Computed values

We ran GGA-PBEsol on Ni₂CoAl (space group P3m1) (at 2.5 GPa) and found that its lattice parameter a is 2.564 Å, its cell length c is 7.747 Å, its density is 7.652 g cm⁻³, its average distance from each atom to its closest neighbor is 2.415 Å and its Ni-site bond length averaged over the 12 nearest neighbours is 2.502 Å.
Experiment gives WO3 (P21/c) a = 7.297, b = 7.528, c = 7.68 Å (monoclinic, powder, P21/n setting, XRD Rietveld refinement, on the paper's own axes) and a density of 7.16 g/cm³ (specific gravity). We ran GGA-PBEsol on gamma-tungsten(VI) oxide and found that its lattice parameter a is 7.618 Å, its b-axis length is 7.499 Å, its cell length c is 7.699 Å, its density is 7.003 g cm⁻³, its average distance from each atom to its closest neighbor is 1.809 Å and its ∠(a, c) of the conventional cell is 90.38 °.
We ran PBE+D3(BJ) on HfPtSe2Te2 (space group Pm) and found that its lattice parameter a is 6.135 Å, its b-axis length is 3.834 Å, its cell length c is 6.226 Å, its density is 8.922 g cm⁻³, its average distance from each atom to its closest neighbor is 2.623 Å and its ∠(a, c) of the conventional cell is 91.32 °.
We ran GGA-PBEsol on BaPb₂As₂O₈ (space group P1) and found that its lattice parameter a is 5.605 Å, its b-axis length is 5.768 Å, its cell length c is 7.616 Å, its density is 6.947 g cm⁻³, its average distance from each atom to its closest neighbor is 1.886 Å and its distance from lead to the closest atom in its first coordination shell is 2.322 Å.
In experiments on unstrained SiO2 (quartz, P3121), a = 4.9, c = 5.4 Å (single crystal). In experiments on unstrained SiO2 (β-quartz (low-temperature, trigonal), P3121), the density is 2.65 g/cm³ (298 K). We ran GGA-PBEsol on α-quartz silicon dioxide (+3% uniaxial strain along [1-100]) and found that its lattice parameter a is 5.067 Å, its cell length c is 5.436 Å, its density is 2.519 g cm⁻³, its average distance from each atom to its closest neighbor is 1.621 Å, its distance from silicon to the closest atom in its first coordination shell is 1.620 Å and its distance from Si to its farthest first-shell neighbor is 1.625 Å.
When NiZnTi₂O₆ (space group R3) is calculated with GGA-PBEsol, the lattice parameter a is 5.036 Å, the cell length c is 13.69 Å, the density is 5.231 g cm⁻³, the average distance from each atom to its closest neighbor is 1.903 Å, the distance from zinc to the closest atom in its first coordination shell is 2.008 Å and the distance from Zn to its farthest first-shell neighbor is 2.216 Å.
Experiment gives unstrained AuBr (I41/amd) a = 6.94, c = 9.252 Å (diffraction). Experiment gives unstrained AuBr (phase not stated) a density of 7.9 g/cm³. When I-gold monobromide (+1% biaxial strain in the (110) plane) is calculated with PBE+D3(BJ), the lattice parameter a is 7.005 Å, the cell length c is 9.163 Å, the density is 8.182 g cm⁻³, the average distance from each atom to its closest neighbor is 2.435 Å, the distance from bromine to the closest atom in its first coordination shell is 2.435 Å and the distance from Br to its farthest first-shell neighbor is 2.435 Å.
When AuZnP₃ (space group C2/m) is calculated with GGA-PBEsol, the lattice parameter a is 5.969 Å, the b-axis length is 14.74 Å, the cell length c is 4.612 Å, the density is 6.579 g cm⁻³, the average distance from each atom to its closest neighbor is 2.279 Å and the ∠(a, c) of the conventional cell is 117.8 °.